First-principles data

hybrid DFT (HSE06) run on orthorhombic GeSe, ε_biax = -1% in the (001) plane finished: calculated smallest direct gap = 1.419 eV; vs measured: unstrained GeSe (Pnma): smallest direct gap 1.15 eV (single crystal, room-temperature absorption)